DFT results

[DFT-r2SCAN] Fe₅B₂Si (No. 140): net magnetization = 1.34 μB per atom; vs measured: saturation moment per atom = 1.133 μB (tetragonal Cr5B3 type, ceramic, 5 K, SQUID magnetometry)
[DFT-HSE06] MgCu₂ZnO₄ (No. 25): net magnetization = 0.25 μB per atom
[DFT-r2SCAN] Fe₈Co₃Pt₂Ni₃ (No. 38), +0.8% isotropic strain within the (100) plane: net magnetization = 1.93 μB per atom
[DFT-HSE06] AgNiI₄ (No. 5), +3% [010]/[100] shear strain: net magnetization = 0.00 μB per atom
[BEEF-vdW] EuRh2 (Fd-3m), -1.2% biaxial strain in the (001) plane: net magnetization = 2.15 μB per atom
[DFT-PBEsol] Ti₂FeCoSb₂ (No. 160): net magnetization = 0.15 μB per atom
[DFT-r2SCAN] Ni₅Sn (No. 12), FM ordering: net magnetization = 0.27 μB per atom
[DFT-HSE06] MnCuS₂ (No. 166): net magnetization = 0.50 μB per atom
[DFT-r2SCAN] FeCo₄Si (No. 12): net magnetization = 1.44 μB per atom
[HSE12] UPd₂Si₂ (No. 139): net magnetization = 0.00 μB per atom
[DFT-PBEsol] Heusler TiFe₂Ga: net magnetization = 0.22 μB per atom
[vdW-DF-cx] Ir₁₂Co₂Ni (No. 87), +1.6% isotropic strain within the (001) plane: net magnetization = 0.16 μB per atom
[DFT (LDA)] CeIrAl4Si2 (P4/mmm): net magnetization = 0.01 μB per atom
[DFT-r2SCAN] Mn5Al6 (Immm): net magnetization = 1.29 μB per atom
[mBEEF] Fe₂WCSn (No. 123), +2% isotropic strain within the (001) plane: net magnetization = 0.79 μB per atom
[HLE17] CrCo₂Sn (No. 225): net magnetization = 1.17 μB per atom
[DFT-PBEsol] Fe₃PtPdNi₇ (No. 47), +3.6% [010]/[001] shear strain: net magnetization = 1.13 μB per atom
[SCAN] antiperovskite tetracobalt nitride, uniaxially strained by +1% along [001]: net magnetization = 1.32 μB per atom
[DFT-HSE06] ZrMn₄In (No. 216), parallel spin alignment: net magnetization = 2.19 μB per atom
[DFT-HSE06] ZnV₂O₄ (No. 141), +3% isotropic strain within the (100) plane: net magnetization = 0.00 μB per atom
[r²SCAN+rVV10] Mn₂CoN (No. 187), fixed Mn₂IrN cell: net magnetization = 1.88 μB per atom
[DFT-HSE06] LaNd₂SnO (No. 123), -2% isotropic strain within the (001) plane: net magnetization = 1.58 μB per atom
[WC] VAu (No. 221): net magnetization = 1.18 μB per atom
[optB86b-vdW+SOC] CaCu3O4 (Cmmm): net magnetization = 0.04 μB per atom
[SCAN+rVV10] LaMnAl6 (P4/mmm): net magnetization = 0.37 μB per atom
[DFT-r2SCAN] PuIn₃ (No. 123), +1.6% isotropic strain within the (001) plane (remark: not the ground state): net magnetization = 0.00 μB per atom
[DFT-r2SCAN] Mn₃Ga (No. 225) (remark: not the ground state): net magnetization = 2.73 μB per atom; vs measured: Mn3Ga (cubic D0_3, Fm-3m): saturation moment per atom = 0.133 μB (film, 300 K, on V-buffered MgO, possible atomic disorder)
[MS-PBEl] CoAg₂CuIn₂ (No. 156): net magnetization = 0.31 μB per atom
[rSCAN] PdNi₂ (No. 164), (0001)-plane biaxial strain: +1.5%, cell clamped out of plane (remark: doubtful: the run may have ended in a false, metastable or unconverged electronic or spin state): net magnetization = 0.00 μB per atom
[rev-vdW-DF2] CrSbS₄, two-dimensional crystal (remark: not the ground state): net magnetization = 0.44 μB per atom
[PBEsol+U+SOC] BeMnS2 (I-42d): net magnetization = 0.00 μB per atom
[DFT-PBEsol] NbTa3Co7Cu (P3m1): net magnetization = 0.19 μB per atom